Computed values

Calculations on BaSr2CaPd in P4/mmm with DFT-PBEsol yield an elastic constant C33 of 38.38 GPa, an elastic constant C44 of 10.35 GPa, a resistivity times mean free path, ρλ (mean over directions) of 29.46 10⁻¹⁶ Ω m², a resistivity times mean free path, ρλ (in the basal plane) of 34.21 10⁻¹⁶ Ω m², a resistivity times mean free path, ρλ (along c) of 23.05 10⁻¹⁶ Ω m² and a Poisson's ratio (Hill average) of 0.279.

With DFT-PBEsol, we obtain for Ru2LaB2 in I4/mmm (remark: without LO-TO splitting) a highest zone-center phonon of 583 cm-1.

With DFT-PBEsol, we obtain for AlYB in Cmcm a resistivity at 300 K of 21.0 μΩ cm.

Calculations on ZnRu3V2 in P4/mmm (-2.4% strain along [001], no Poisson relaxation) with HSE12 yield an energy relative to the unstrained cell of 9.474 meV/atom and a uniaxial stress, positive in tension of -9.898 GPa.

Calculations on MgHfAsP in P2/m with hybrid DFT (HSE06) yield a density of states within about 0.4 eV of the Fermi level of 0.103 states/eV per atom and an energy of mixing from MgHfAs2 and MgHfP2 in the R-3m structure of 10.62 meV/atom.

With DFT-PBEsol, we obtain for ordered W0.5Mo0.5O3 in R3m (at a pressure of 6 GPa) a volume of 13.5 Å³/atom.

Calculations on Sc3CoNi2 in P4/mmm with SevenNet-0 (machine-learned potential) (remark: without LO-TO splitting) yield a highest zone-center phonon of 210 cm-1.

Experimentally, SnS2 (P-3m1) has a thermal conductivity of 3.45 W/(m K) (nanostructure, 16 nm, in the basal plane, 295 K, microfabricated thermoelectric measurement platform). Calculations on 2H-tin(IV) sulfide (at a pressure of 1.5 GPa) with rev-vdW-DF2 (remark: doubtful: two programs disagree under rev-vdW-DF2) yield a lattice thermal conductivity along the c axis at 300 K of 3.106 W/(m K).

With DFT (r2SCAN), we obtain for RuCu2Al in F-43m a lowest optical phonon at the zone centre (negative if imaginary) of 177.5 cm⁻¹.

When CaS (Fm-3m) is measured, the smallest direct gap is 5.34 eV. Calculations on CaS in R3m with GW (G0W0 from r2SCAN) yield a calculated smallest direct gap of 5.295 eV.

Calculations on In2Sc in P6/mmm with DFT-PBEsol yield a resistivity times mean free path, ρλ (in the basal plane) of 21.21 10⁻¹⁶ Ω m² and a resistivity times mean free path, ρλ (along c) of 12.65 10⁻¹⁶ Ω m².

With PET-MAD-S 1.6 (machine-learned potential), we obtain for LiVS3 in Cm a lowest optical phonon at the zone centre (negative if imaginary) of 108.9 cm⁻¹.

Calculations on Zn3Hg2Mg2Te7 in R3m with r2SCAN+rVV10 yield a formation energy of -0.54 eV/atom.

Calculations on W2ZrN3 in Cm with DFT-PBEsol yield a formation energy of -0.85 eV/atom.

Calculations on MoTiReS6 in P3m1 with r2SCAN+D3(BJ) yield a formation energy of -0.98 eV/atom.

In the lab, HgCu2GeS4 (I-42m) shows a volume of 19.84 Å³/atom (diffraction). Calculations on wurtzstannite HgCu2GeS4 with PET-OMAD-S (machine-learned potential) yield a volume of 19.4 Å³/atom.

With B3PW91, we obtain for ordered In0.5Al0.5P0.5Sb0.5 in Pmm2 a calculated band gap of 1.25 eV.

With DFT-PBEsol, we obtain for TiTa3C4 in Pmmm a resistivity at 300 K of 14.7 μΩ cm.

Experimentally, FeCr2S4 (Fd-3m) has a volume of 17.83 Å³/atom (diffraction). Calculations on FeCr2S4 (iron chromium sulfide) in C2/m with DFT (r2SCAN) yield a volume of 13.6 Å³/atom.

Measurements on Ni (Fm-3m) find a volume of 10.94 Å³/atom (diffraction). Calculations on hcp Ni in P63/mmc with DFT-PBEsol yield a volume of 10.4 Å³/atom.

Calculations on AlTlCu2SeS3 in P1 with DFT (r2SCAN) yield a highest zone-centre vibration of the computed cell of 411.6 cm⁻¹ and an energy of mixing from Cu2TlAlSe4 and Cu2TlAlS4 in the I-4 structure of 2.689 meV/atom.

Calculations on Al3CdN in Pm-3m (at the lattice parameters of CdSc3N) with DFT-PBEsol (remark: without LO-TO splitting) yield a highest zone-center phonon of 184 cm-1.

Calculations on Ga2Te5 (digallium pentatelluride) in I4/m (ε_biax = -2.4% in the (001) plane) with PET-MAD-S 1.6 (machine-learned potential) yield an energy relative to the unstrained cell of 4.660 meV/atom and a mean in-plane stress, positive in tension of -1.053 GPa.

Calculations on V3Ti in P4/mmm with WC yield a density of states within about 0.2 eV of the Fermi level of 1.970 states/eV per atom and a mean Fermi velocity of 3.134 10⁵ m/s.

Calculations on MgRbSb in P4/nmm (at a pressure of 0.5 GPa) with WC yield a calculated smallest direct gap of 1.167 eV.

With hybrid DFT (HSE06), we obtain for TlTeH in P-1 (ε_biax = +1.6% in the (100) plane) a calculated band gap of 0.44 eV.

With OFR2, we obtain for Sc2Se2Te in Immm a calculated smallest direct gap of 1.425 eV.

With DFT (LDA), we obtain for MgCdO2 in Pmmn (remark: doubtful: it includes the strain energy of another functional's geometry) an energy relative to the R-3m structure of 11.27 meV/atom.

With DFT (r2SCAN), we obtain for SnRuIrTi in I-4m2 a density of 12.26 g/cm³, a mean distance to the nearest neighbour of 2.739 Å, a lattice constant a of 4.230 Å, a lattice constant c of 6.962 Å and a mean distance from the Ru site to its 12 nearest neighbours of 2.823 Å.

With DFT-PBEsol, we obtain for ZnPbP2 in P-4m2 a lowest optical phonon at the zone centre (negative if imaginary) of 62.65 cm⁻¹.

Calculations on Cd3SnSe4 in I-42m (+2% uniaxial strain along [100]) with MACE-MPA-0 (machine-learned potential) yield a lowest optical phonon at the zone centre (negative if imaginary) of 28.52 cm⁻¹.

Calculations on GaAgHf4 in I422 with DFT (r2SCAN) yield a density of states within about 0.2 eV of the Fermi level of 1.035 states/eV per atom, a Drude plasma energy (mean over directions) of 2.676 eV, a Drude plasma energy (in the basal plane) of 2.116 eV, a Drude plasma energy (along c) of 3.539 eV, a resistivity times mean free path, ρλ (mean over directions) of 18.71 10⁻¹⁶ Ω m² and a resistivity times mean free path, ρλ (in the basal plane) of 23.38 10⁻¹⁶ Ω m².